{"formula": "Ga4Se3S", "sg": "R3m", "case": "+0.8% biaxial strain in the (0001) plane", "xc": "PBE+D3(BJ)", "V/N [Å³/atom]": 24}
{"formula": "HfZrS₄", "sg": "I-4m2", "xc": "r²SCAN", "V/N [Å³/atom]": 24}
{"formula": "B₂NP", "sg": "P3m1", "case": "+3% uniaxial strain along [0001]", "xc": "PET-OMat-S (machine-learned potential)", "V/N [Å³/atom]": 9}
{"formula": "Y₃Sc₂InSb₆", "sg": "P3m1", "xc": "PET-OMAD-S (machine-learned potential)", "V/N [Å³/atom]": 27}
{"formula": "Ti3VSi2Ge2", "sg": "Pmmm", "case": "at 8 GPa", "xc": "r²SCAN", "V/N [Å³/atom]": 14}
{"formula": "RbI", "sg": "P6₃/mmc", "case": "at 1 GPa, started as P63/mmc", "experimental value": "RbI (Fm-3m) at ambient pressure: volume = 49.47 Å³/atom (diffraction)", "xc": "GGA-PBEsol", "V/N [Å³/atom]": 45}
{"formula": "Na₂PtH₄", "sg": "I4/mmm", "case": "-3% biaxial strain in the (100) plane", "experimental value": "unstrained Na2PtH4 (I4/mmm): volume = 13.49 Å³/atom (diffraction)", "xc": "GGA-PBEsol", "V/N [Å³/atom]": 12}
{"formula": "Fe₃Pd₄Pt", "sg": "I4/mmm", "xc": "EAM (force field)", "V/N [Å³/atom]": 14}
{"formula": "HgS", "sg": "P6₃mc", "experimental value": "HgS (F-43m): volume = 25.05 Å³/atom (diffraction)", "xc": "CHGNet 0.3.0 (machine-learned potential)", "V/N [Å³/atom]": 27}
{"formula": "perovskite-type YRh₃B", "experimental value": "volume = 14.44 Å³/atom (diffraction)", "xc": "SevenNet-l3i5 (machine-learned potential)", "V/N [Å³/atom]": 15}
{"formula": "Hg2SeTe", "sg": "R3m", "xc": "GGA-PBEsol", "V/N [Å³/atom]": 32}
{"formula": "AlAg", "sg": "Cmmm", "experimental value": "AlAg (R-3m): volume = 17.18 Å³/atom (diffraction)", "xc": "GGA-PBE", "V/N [Å³/atom]": 17}